Task: estimate the r²SCAN+rVV10 result for YTc4Si2 (Cmmm).
Answer: formation energy from the elements -0.56 eV per atom

Q: What does TASK give for SnP2S6 (R3, rhombohedral)?
A: The calculated offset of the lowest direct gap above the band gap from the TASK meta-GGA is 0.00 eV.

Task: estimate the Boltzmann equation in PET-MAD, on a structure that the potential relaxed and DFT didn't result for Sc2LaBaTlSe2S4 (Cc, monoclinic) (temperature: 300).
Answer: mean lattice thermal conductivity κ_L at 300 K (BTE, machine learning potential) 0.53 W/(m K), phonon thermal conductivity in the direction of highest conductivity at 300 K from Boltzmann transport calculations with an ML potential 0.74 W/(m K), anisotropy factor κ_lat(max)/κ_lat(min) at T = 300 K from the BTE with MLIP force constants 1.97, κ_L,avg (300 K, isotopically pure, BTE, MLIP) 0.53 W/(m K), MLIP-BTE average phonon linewidth normalized by frequency at 300 K 5.91 % and coherence fraction κ_C/κ_L at 300 K (MLIP, BTE) 45.37 %

Task: estimate the r2SCAN result for the (210) surface plane of In2GeS (Pna21, orthorhombic).
Answer: E_surf 0.52 J/m^2

Task: estimate the r2SCAN result for LaBaN4 (C2, monoclinic).
Answer: formation energy from the elements -0.83 eV per atom

Task: estimate the strained cells' stresses (r²SCAN) result for Cu3TaPo4 (Fmm2, orthorhombic).
Answer: longitudinal elastic constant supplied to AMSET 57 GPa

Q: What does r2SCAN give for Ti2ScN3 (P-3m1, trigonal) (spin-orbit: if heavy)?
A: The r2SCAN resistivity of a square wire of width 8 nm at 300 K, including any spin-orbit correction is 34.9 μΩ-cm.

Task: estimate the r2SCAN result for TiHf2Sc2MgN6 (C2/m, monoclinic).
Answer: minimum ħω_p over polarizations 4.68 eV, ratio of the two largest principal plasma energies (smaller/larger) 0.94, flat-surface absorptance averaged over the solar spectrum 54 %, visible light transmittance of a film 200 nm thick 7 %, −ε_1/ε_2 at 555 nm 0.00 and reflectance (555 nm) 11 %

Q: What does r2SCAN give for Al7Zn2Cu2Li (P4/mmm, tetragonal)?
A: The magnetic moment is 0.00 μB/atom.

Task: estimate the r2SCAN result for AuCs2Cl (Fm-3m, cubic).
Answer: D_calc 5.47 g/cm3 and ΔE vs. competing phases 27 meV atom⁻¹

Task: estimate the r2SCAN result for SnCaSrSi2 (Pnma, orthorhombic).
Answer: formation energy from the elements -0.46 eV per atom

Q: What does HSE06+D3 give for Bi2SrLi6Te (R3m, rhombohedral)?
A: The formation energy from the elements is -0.96 eV per atom.

Task: estimate the r²SCAN+rVV10 result for AuNa2As (Cmcm, orthorhombic).
Answer: formation energy from the elements -0.56 eV per atom

In the lab, VSi2 (P6222) shows a work function of 3.2 eV (298 K).
Q: What does r2SCAN give for the (10-11) surface plane of C40 vanadium disilicide (P6422, hexagonal)?
A: The work function Φ is 4.72 eV.

As measured, CaF2 (Fm-3m) has a smallest direct gap of 12.1 eV (far-UV reflectance).
Q: What does HSE06 give for α-calcium difluoride?
A: The calculated minimum direct energy gap is 9.72 eV.

Task: estimate the r2SCAN result for CdPt3O6 (Cmmm).
Answer: shear modulus 77 GPa and Young's modulus (Y) 207 GPa

Task: estimate the r²SCAN, with a whole hole result for Ag2NOF7 (P1) (element: O, hole: whole).
Answer: O K-edge E_0 (first inflection, FCH) 534.7 eV, O K-edge first-peak energy with a full core hole 535.1 eV, cross-section σ at the first oxygen K-edge NEXAFS peak with a full 1s hole 5.824 Mb and O K-edge XANES main peak position with a full core hole 535.1 eV

Q: What does r2SCAN give for the (130) surface plane of aluminium nitride (Pmn21, orthorhombic)?
A: The E_surf is 2.50 J/m^2.

Q: What does a learned potential, in random cells that it relaxed and DFT didn't give for SnPbAg6Ge6Si2P12 (Cm, monoclinic) (pair: Ge Sn)?
A: The MLIP ordering energy (MLIP-relaxed cells, no DFT relaxation) is 9 meV atom⁻¹.

Q: What does HSE06 with spin-orbit coupling where it matters, at 300 K give for zinc hexafluorostannate (Fm-3m, cubic)?
A: The n-type DOS effective mass m_d* at the HSE06 level is 0.46 m_0.

Task: estimate the HSE06 result for Cu2ZnSiSe3S (Cm).
Answer: formation energy from the elements -0.58 eV per atom

Q: What does r2SCAN give for BaCd17Pb (R3m)?
A: The D_calc is 8.26 g/cm3, the ΔE vs. competing phases is 47 meV atom⁻¹, the cohesive energy per atom is 1.30 eV per atom and the N(E_F) is 0.35 per eV per atom.

Q: What does r²SCAN+U give for tungsten(IV) oxide (P63/mmc, hexagonal)?
A: The incompressibility is 93 GPa.

Q: What does HSE06 give for Be5CN2 (I-4m2, tetragonal)?
A: The calculated minimum direct energy gap is 3.55 eV, the D_calc is 2.61 g/cm3 and the ΔE vs. competing phases is 111 meV atom⁻¹.

Task: estimate the r²SCAN+rVV10 result for AlScMg12Li2O16 (P4/mmm, tetragonal).
Answer: shear modulus 126 GPa and Young's modulus (Y) 301 GPa

Q: What does r2SCAN give for the (0001) surface plane of GaLiN (P-3m1, trigonal)?
A: The VBM depth below vacuum is 2.76 eV.

Task: estimate the PBEsol result for AlTc3Mo4W6 (P4/mmm, tetragonal).
Answer: electron mean free path–resistivity product λρ_0 14.2 10⁻¹⁶ Ω m², ρλ along the best axis 11.2 10⁻¹⁶ Ω m², ρ × λ (worst-case axis) 30.7 10⁻¹⁶ Ω m² and current spin polarisation (positive for majority spin) 0.00 %

Q: What does r2SCAN give for Nb6InSb (Pm-3)?
A: The incompressibility is 169 GPa.

Q: What does r2SCAN give for PdNiO3 (R-3, rhombohedral) (temperature: 300) (remark: without scattering by spins)?
A: The lattice contribution to the thermal conductivity at 300 K, maximized over direction (Boltzmann equation, r2SCAN functional) is 27.91 W/(m K), the average lattice thermal conductivity κ_L at 300 K without isotope scattering (Boltzmann transport equation, r2SCAN) is 26.49 W/(m K), the κ_ph,a (300 K, r2SCAN BTE) is 27.91 W/(m K), the r2SCAN lattice thermal conductivity κ_L in the b direction at 300 K from the phonon Boltzmann equation is 27.91 W/(m K) and the lattice thermal conductivity along the c axis at 300 K (BTE, r2SCAN) is 21.36 W/(m K).

Q: What does r²SCAN+rVV10 give for PbCsP (P63mc, hexagonal)?
A: The incompressibility is 26 GPa.

Q: What does HSE06 give for WZn3N4 (Pmn21, orthorhombic)?
A: The mean atomic volume is 12.3 Å^3/atom.

Q: What does r2SCAN give for Ti3S4 (P63/m, hexagonal)?
A: The magnetic moment is 0.00 μB/atom.